First-principles data

According to r²SCAN+SOC, Ga3AlSbP2N (Pmm2) has a volume per atom of 19.0 Å³ per atom.
At the WC level, lanthanum monoxide (#225) shows a volume per atom of 16.7 Å³ per atom.
According to PET-MAD-S 1.6 (machine-learned potential), ZrTi2Si6 (C222) (remark: without LO-TO splitting) has a highest phonon wavenumber at q = 0 (without LO–TO splitting) of 367 1/cm.
According to PET-MAD-S 1.6 (machine-learned potential), W5Ru3 (#115) has a volume per atom of 15.1 Å³ per atom.
At the PET-OMAD-S (machine-learned potential) level, Al3P2As (#25) shows a ΔH_f of -0.52 eV/atom.
At the MACE-MPA-0 (machine-learned potential) level, Mo6RuNi (#200) shows a longitudinal sound speed in the polycrystalline material of 6.099 km/s, a polycrystalline transverse sound velocity of 2.898 km/s and a Debye temperature from elastic constants of 395.3 K.
According to DFT-r2SCAN, Sn3GeSe4 (#8) (remark: without LO-TO splitting) has a highest phonon wavenumber at q = 0 (without LO–TO splitting) of 232 1/cm.
According to DFT-PBEsol, AgHg2GaSe3S (#8) has an arithmetic mean of the Voigt and Reuss shear moduli of 16.60 GPa, a VRH-averaged elastic modulus E of 45.35 GPa, a highest Γ-point phonon frequency of the simulation cell of 310.5 1/cm, a mixing energy relative to AgHg2GaSe4 and AgHg2GaS4 in the I-42m structure of 2.154 meV atom⁻¹, a Hill-averaged Poisson ratio of 0.366 and a longitudinal sound speed in the polycrystalline material of 3.378 km/s.
As measured, unstrained BP (F-43m) has a volume of 11.68 Å³/atom (diffraction). According to PET-OMat-S (machine-learned potential), wurtzite boron phosphide (-1.6% strain applied along the [11-20] axis) has a volume per atom of 11.6 Å³ per atom.
At the HISS level, NbRuMo4 (#156) shows a mean density of states in a window of roughly ±0.2 eV centred on E_F of 0.547 states/eV per atom.
According to DFT-PBEsol, Ag2B (#58) has a ΔH_f of 0.76 eV/atom.
At the PBEsol+D3 level, copper aluminate (#227) shows a net magnetic moment μ of 0.14 μ_B/atom.